Computed values

At the DFT-LDA level, CuGaSTe [#24] shows an electron band mass of 0.08 m0.

According to HSE, MgInZn2 [#65] (remark: doubtful: it includes the strain energy of another functional's geometry) has an E_f of 0.03 eV atom⁻¹.

At the r²SCAN level, Ti6PdCu [#200] shows a density of states N(E) averaged over approximately EF ± 0.2 eV of 1.225 states/eV per atom, a Voigt–Reuss–Hill shear modulus of 42.46 GPa, an isotropic Young's modulus in the Voigt–Reuss–Hill (VRH) scheme of 115.5 GPa, an elastic stiffness coefficient c11 of 215.8 GPa, an elastic stiffness coefficient c12 of 98.01 GPa and an elastic stiffness coefficient c44 of 34.03 GPa.

According to r²SCAN, InGa3Al2N6 [#115] has an atomic volume of 11.7 A^3/atom.

At the GGA-PBEsol level, ZrMoW4 [F-43m] (remark: without LO-TO splitting) shows a highest optical phonon frequency at Γ of 287 cm⁻¹.

At the HISS level, Pd2RhAl [P4/mmm] (remark: without LO-TO splitting) shows a highest optical phonon frequency at Γ of 255 cm⁻¹.

According to PET-OMat-S (machine-learned potential), MgZnSn2As4 [#82] (+1% biaxial strain in the (100) plane) has an atomic volume of 27.7 A^3/atom.

According to GGA-PBEsol, Mg3PCl3 [#6] has a computed electronic band gap of 1.89 eV.

According to PET-OMAD-S (machine-learned potential), Li2TlAlSe4 [#82] has an elastic stiffness coefficient c44 of 20.51 GPa, a Poisson's ratio (Voigt–Reuss–Hill average) of 0.319, a longitudinal wave velocity of the polycrystalline aggregate of 3.326 km/s, a transverse sound velocity vt of the polycrystalline aggregate of 1.713 km/s and a Debye temperature from elastic wave velocities of 195.9 K.

According to rVV10, lanthanum dibromide [#160] has a Fermi velocity averaged over the Fermi surface of 1.055 10⁵ m/s.

According to GGA-PBEsol, Cs2HfF6 [P-3m1] (on the lattice of Fr2HfF6) has a lowest ω_opt(Γ) (< 0 if imaginary) of 37.21 cm⁻¹, an average electronic part of the relative permittivity of 2.272, a zero-frequency electronic refractive index (directional average) of 1.507 and a ne − no of -0.025.

According to evGW0@PBEsol, GaAl3N4 [R3m] has a computed direct gap Eg,dir of 4.741 eV. When Al0.75Ga0.25N (alloy, wurtzite, P63mc) is measured, the band gap is 5.25 eV (film, 300 K, deep-UV photoluminescence).

According to GGA-PBEsol, AlB3N4 [#215] (at 8 GPa) has a lowest ω_opt(Γ) (< 0 if imaginary) of 454.8 cm⁻¹, a lattice thermal conductivity at 300 K, averaged over x, y and z of 169.2 W/(m·K) and an average κL at 300 K (isotopically pure) of 179.2 W/(m·K).

At the PET-MAD-S 1.6 (machine-learned potential) level, CuBiOTe [#129] (-0.75% uniaxial strain along [100]) shows an atomic volume of 19.6 A^3/atom.

According to r2SCAN+D3(BJ), Zn2Ga2O5 [#160] has an atomic volume of 10.8 A^3/atom.

At the B3LYP level, Li2InGaSe4 [#82] shows a computed electronic band gap of 2.97 eV.